DFT results

zuktamrurite (FeP2) by r2SCAN meta-GGA => transverse sound velocity v_t of the polycrystalline aggregate 5.725 km s⁻¹, elastic-constant Debye temperature T_D 806.0 K
δ-TiN by GGA-PBEsol => electronic density of states near the Fermi level (within about 0.2 eV) 0.403 states/eV per atom, mean magnitude of the group velocity on the Fermi surface 7.317 10⁵ m/s
LaScO3 (space group C2/m), -1.5% biaxial strain in the (100) plane, other dimensions held by GGA-PBEsol => hole effective mass (harmonic mean over directions) 1.578 m₀, E(ε) − E(0) 6.837 meV per atom, average in-plane stress (σ_xx + σ_yy)/2 (tensile > 0) -4.587 GPa
Fe3Co3Cd2C2 (space group P4mm, tetragonal) by WC => net magnetization 0.54 μ_B/atom
hcp Co (space group P6_3/mmc, hexagonal), at 10 GPa by r2SCAN meta-GGA => electronic density of states near the Fermi level (within about 0.2 eV) 0.694 states/eV per atom, DOS spin polarization near E_F -67.87 %, highest spin magnetic moment among all atomic sites 1.849 Bohr magnetons [measured: Co (P63/mmc) at ambient pressure: ordered moment = 1.71 μB (powder, for Co)]
Hf2ZrNbN4 (space group P-6m2, hexagonal) by GGA-PBEsol => electronic density of states near the Fermi level (within about 0.2 eV) 0.382 states/eV per atom
Ni2SnBi (space group P-6m2, hexagonal) by GGA-PBEsol (remark: doubtful) => mean magnitude of the group velocity on the Fermi surface 6.143 10⁵ m/s
HfSTe (space group P-3m1, trigonal), on the lattice of MoSTe by rev-vdW-DF2 => electronic density of states near the Fermi level (within about 0.2 eV) 0.862 states/eV per atom
RuPt4 (space group I4/mmm, tetragonal), +1.5% biaxial strain in the (001) plane, other dimensions held by GGA-PBE => ⟨d_NN⟩ 2.762 Å, shortest Pt–neighbor distance in the first coordination shell 2.731 Å, longest Pt bond length in the first coordination shell 2.867 Å
WS2, two-dimensional (2D) nanosheet, -1.5% biaxial strain in its plane by PET-OMAD-S (machine-learned potential) => E(ε) − E(0) 7.294 meV per atom, avg. in-plane σ_2D (tension > 0) -2.787 N/m
Zr4CoAg (space group I422, tetragonal) by rev-vdW-DF2 (remark: doubtful: it includes the strain energy of another functional's geometry) => ΔE_f -0.09 eV atom⁻¹
ordered Ta0.375Nb0.625N (space group P3m1, trigonal) by PET-OMAD-S (machine-learned potential) => average volume per atom 10.7 Å3/atom
PtAuCd2Ge2 (space group R-3m, rhombohedral) by SevenNet-l3i5 (machine-learned potential) => lowest q = 0 optical phonon frequency ν_opt (minus sign if imaginary) 20.45 cm-1
Ho9V4Ge (space group P6_3/mmc, hexagonal) by GGA-PBE => ΔE_f 0.06 eV atom⁻¹
NbReCo2P2 (space group Pmn2_1, orthorhombic) by PET-OMat-S (machine-learned potential) => lowest q = 0 optical phonon frequency ν_opt (minus sign if imaginary) 102.2 cm-1
Ti2MoNbRu4 (space group Pmmm, orthorhombic) by AM05 => theoretical band gap 0.00 eV